Calculated properties

| formula | space group | case | experimental value | functional | net magnetic moment μ [μB per atom] |
|---|---|---|---|---|---|
| Pd2Pt3Co5 | P2/m, monoclinic | ferromagnetic order | - | LDA (VWN) | 1.07 |
| L10 FeNi | P4/mmm, tetragonal | uniaxial ε_[001] = +3%, ε⊥ = 0 | unstrained Fe0.5Ni0.5 (alloy, Fm-3m): saturation moment per atom = 1.65 μB (magnetisation) | GGA-PBEsol | 1.60 |